Calculated properties

With DFT (PBEsol), we obtain for Hf2Pt2AlSb (I-42d) (remark: doubtful) a directional harmonic mean hole mass ⟨1/m_h*⟩⁻¹ of 0.596 m_0.
Calculations on LuZrTi4Co6 (I4/mmm) with r2SCAN meta-GGA yield a ρ of 7.735 g/cm³, an avg. NN distance r_NN of 2.615 Å, a unit cell dimension a of 4.330 Å, a lattice constant c of 18.58 Å and an average distance from the Zr site to its 14 nearest neighbors of 2.931 Å.
Calculations on Ta2NbCN2 (Ama2) with r2SCAN meta-GGA yield a ρ of 11.74 g/cm³, an avg. NN distance r_NN of 2.089 Å, a unit cell dimension a of 5.851 Å, a cell parameter along the b axis of 9.197 Å, a lattice constant c of 5.203 Å and an average distance from the Nb site to its 6 nearest neighbors of 2.187 Å.
Calculations on CsAgS (P63/mmc) with DFT (PBEsol) (remark: without LO-TO splitting) yield a highest Γ-point phonon frequency of 205 cm⁻¹.
With PET-OMat-S (machine-learned potential), we obtain for ordered AlP0.2As0.2Sb0.6 (R3m) a wavenumber of the lowest-lying optical phonon at the Brillouin zone centre (negative if imaginary) of 39.99 cm⁻¹.
Calculations on SrMoF6 (I4/m) (-2% uniaxial strain along [110]) with HSE06 hybrid DFT yield a total magnetic moment per atom of 0.25 Bohr magnetons per atom.
Calculations on Zr2TiNbN4 (I4/mmm) with mBEEF (remark: doubtful: it includes the strain energy of another functional's geometry) yield an enthalpy of formation of -1.59 eV atom⁻¹.
Calculations on LiSrSb (P-6m2) with HSE06 hybrid DFT yield a computed minimum direct band gap of 1.562 eV.
With r2SCANh, we obtain for ordered NaCaAs0.5P0.5 (P-4m2) a computed electronic band gap of 2.49 eV.
With SevenNet-0+D3(BJ) (machine-learned potential), we obtain for spinel ZnGa2O4 (Fd-3m) (+3% uniaxial strain along [110]) (remark: without LO-TO splitting) a highest Γ-point phonon frequency of 663 cm⁻¹. Measurements on unstrained ZnGa2O4 (Fd-3m) find a highest zone-centre phonon of 714 cm⁻¹ (Raman).
With HSE06 hybrid DFT, we obtain for skutterudite IrSb3 (-2.4% biaxial strain in the (111) plane, other dimensions held) a computed minimum direct band gap of 0.886 eV.
With MS2, we obtain for InAl2BSb4 (P3m1) a density of states N(E) averaged over approximately E_F ± 0.2 eV of 0.069 states/eV per atom.